{"compound": "TlCuSe", "space_group": "P4/nmm", "method": "r²SCAN+rVV10", "cell parameter a [angstrom]": 4.021, "c-axis lattice parameter [angstrom]": 8.309, "expt.": "a = 4.087, c = 8.195 Å (X-ray diffraction)"}
{"compound": "MgSr2S3", "space_group": "P-3m1", "system": "neutral copper at an interstitial site, 24-atom host supercell, chemical potentials taken from the elemental phases", "method": "r²SCAN", "E_form [eV]": 3.17}
{"compound": "Al3CuLa3Si2", "space_group": "P31m", "system": "gallium-on-silicon substitution, 1 out of 6", "method": "HSE06", "DOS near EF (about ±0.4 eV) [states/eV per atom]": 0.370}
{"compound": "Ni2VGe", "system": "film with its surfaces parallel to the (010) planes, ca. 8 Å thick, in the ordered crystal's own setting, outermost Ni sites occupied by Pt", "method": "PBEsol", "avg. NN distance rNN [angstrom]": 2.398, "distance between the outermost atomic planes [angstrom]": 6.232, "nearest-neighbour distance from a substitution site to the rest of the slab [angstrom]": 2.501}